Simulation summary

Al4NAs2P in R3m was studied in HSE12s, where its transverse sound velocity vt of the polycrystalline aggregate equals 2.941 km/s and its Debye temperature derived from elastic moduli equals 370.7 K.

Within LDA, InGaAl2Sb4 in Cm, no. 8 (remark: doubtful: the gap is so narrow that the bands may be inverted) is found to have a hole effective mass (harmonic mean over directions) of 0.066 mₑ.

Within GGA-PBEsol, MgCd4O5 in I-4, no. 82 (-0.75% uniaxial strain along [001]) (remark: without LO-TO splitting) is found to have a maximum zone-center phonon frequency (no LO-TO splitting) of 506 cm-1.

Within r²SCAN, Ba2Au3Si in Pmm2, no. 25 is found to have a Debye temperature derived from elastic moduli of 167.7 K.

Within r²SCAN, ScSnSbTe4 in R3m, no. 160 (remark: doubtful: it includes the strain energy of another functional's geometry) is found to have an E_f of -0.62 eV atom⁻¹.

Na2MgH4 in I4/mmm was studied in PET-OMat-S+D3(BJ) (machine-learned potential), where its E_f equals -0.26 eV atom⁻¹.

Hf4S3Se3Te2 in P3m1, no. 156 was studied in v2-sregTM, where its near-Fermi-level density of states (DOS, window half-width ≈ 0.4 eV) equals 0.234 states/eV per atom.

In3Al2P2As3 in R3m, no. 160 (+0.5% biaxial strain in the (0001) plane) was studied in r²SCAN, where its lowest ω_opt(Γ) (< 0 if imaginary) equals 37.53 cm-1.

KLi2F3 in I4/mmm, no. 139 (on the lattice of RbLi2F3) was studied in HSE, where its calculated lowest direct bandgap equals 8.985 eV.

ZnIn3PTeSe3 in P1 was studied in LDA, where its calculated bandgap energy equals 0.62 eV.

Within GGA-PBEsol, Sc4AsSb2Bi in P2/m, no. 10 (-2.4% biaxial strain in the (001) plane) is found to have a lowest ω_opt(Γ) (< 0 if imaginary) of 62.92 cm-1.

CsErS2 in R-3m, no. 166 was studied in GGA-PBEsol, where its net magnetization equals 0.75 μB/atom.

Y2AsTe in R3m, no. 160 was studied in r²SCAN, where its ρ(300 K) equals 47.8 μΩ·cm.

Within N12-SX, SiGe2 in C222_1, no. 20 is found to have a calculated bandgap energy of 1.35 eV.

Within HSE, PbO2 in I4/m, no. 87 is found to have a volume per atom of 17.4 Å³/atom. When PbO2 (P42/mnm) is measured, the volume is 13.87 Å³/atom (diffraction).

B4 ZnO (+0.8% biaxial strain in the (10-10) plane) was studied in r²SCAN, where its c-axis lattice parameter equals 5.273 Å, its volumetric mass density equals 5.648 g/cc, its average nearest-neighbor distance ⟨dNN⟩ equals 1.979 Å, its minimum first-shell coordination distance d_min of O equals 1.979 Å, its first-shell O bond distance (max.) equals 1.985 Å and its strain along the (10-10) plane normal equals -0.868 %. Measurements on unstrained ZnO (zincite, P63mc) find a = 3.25, c = 5.19 Å and a density of 5.68 g/cm³ (specific gravity).

Ga5Al2As4Sb3 in R3m, no. 160 was studied in SevenNet-0 (machine-learned potential), where its C44 equals 16.92 GPa, its Poisson's ratio from the Hill-averaged bulk and shear moduli equals 0.322, its hardness (Vickers, empirical estimate) equals 2.956 GPa, its polycrystalline P-wave velocity equals 3.936 km/s, its transverse sound velocity vt of the polycrystalline aggregate equals 2.016 km/s and its Debye temperature derived from elastic moduli equals 226.1 K.

MgP in P-6m2, no. 187 was studied in optB86b-vdW, where its volume per atom equals 18.6 Å³/atom.

Pb3SnSeTe3 in P4/mmm, no. 123 (+1% biaxial strain in the (001) plane) was studied in GAM, where its volume per atom equals 37.3 Å³/atom.

1T-NbSe2 in P-3m1, no. 164 (at 2 GPa) was studied in GFN1-xTB (tight binding), where its volume per atom equals 16.8 Å³/atom. Experimentally, NbSe2 (P-6m2) at ambient pressure has a volume of 22.24 Å³/atom (diffraction).

Sc6Ir3Ni2Pd in Cmmm, no. 65 was studied in HSE, where its E_f equals -0.96 eV atom⁻¹.

Within r²SCAN, Ga2Se2Te in I4_1md, no. 109 (+0.5% uniaxial strain along [001]) is found to have an elastic strain energy of 0.093 meV/atom and a uniaxial stress (+ tensile, − compressive) of 0.202 GPa.

Within rVV10, Hf6TeSe3 in Amm2, no. 38 is found to have a volume per atom of 23.1 Å³/atom.

Mg2PtPd in P4/mmm was studied in r²SCAN, where its E_f equals -0.83 eV atom⁻¹.